Simulation summary

According to r²SCAN, Sc2ZnB6 [Pmma] has a bulk elastic modulus of 188 GPa.
According to r2SCAN+U, MoO3 (molybdenum trioxide) [Cc, monoclinic] has a bulk elastic modulus of 33 GPa.
At the r2SCAN+U level, alpha-vanadyl sulfate shows a bulk elastic modulus of 56 GPa.
At the r²SCAN level, CoHf2NbS6 [R-3, rhombohedral] shows a bulk elastic modulus of 63 GPa.
At the r²SCAN level, BMoO3 [P-62c, hexagonal] shows a bulk elastic modulus of 129 GPa.
According to r²SCAN, RbH (rubidium hydride) [P6_3/mmc, hexagonal] has a bulk elastic modulus of 12 GPa. In experiments on RbH (Fm-3m), the bulk modulus is 10 GPa (powder, high-pressure X-ray diffraction).
At the r2SCAN+rVV10 level, AlAsMgSe [Pmn2_1, orthorhombic] shows a bulk elastic modulus of 62 GPa.
According to r²SCAN, Ni3CoO7 [P-1] has a bulk elastic modulus of 209 GPa.
According to r²SCAN, SnSbSe3 [P-3m1] has a bulk elastic modulus of 24 GPa.
According to r²SCAN, Be2O7Si2Sr [Pmn2_1, orthorhombic] has a bulk elastic modulus of 81 GPa.
According to r2SCAN+U, K2NiO2 [Pa-3] has a bulk elastic modulus of 19 GPa.
At the r²SCAN level, LuSc3Se4 [Pm-3m, cubic] shows a bulk elastic modulus of 89 GPa.
According to r²SCAN, cristobalite-type BPO4 [I-4] has a bulk elastic modulus of 64 GPa. In the lab, BPO4 (I-4) shows a bulk modulus of 56 GPa (powder, high-pressure X-ray diffraction).
At the r²SCAN level, Mg5HgS6 [C2/c] shows a bulk elastic modulus of 80 GPa.
At the r2SCAN+rVV10 level, Ni5SnTe2 [I4/mmm, tetragonal] shows a bulk elastic modulus of 54 GPa.
At the r²SCAN level, ThOs2P2 [Pnma] shows a bulk elastic modulus of 220 GPa.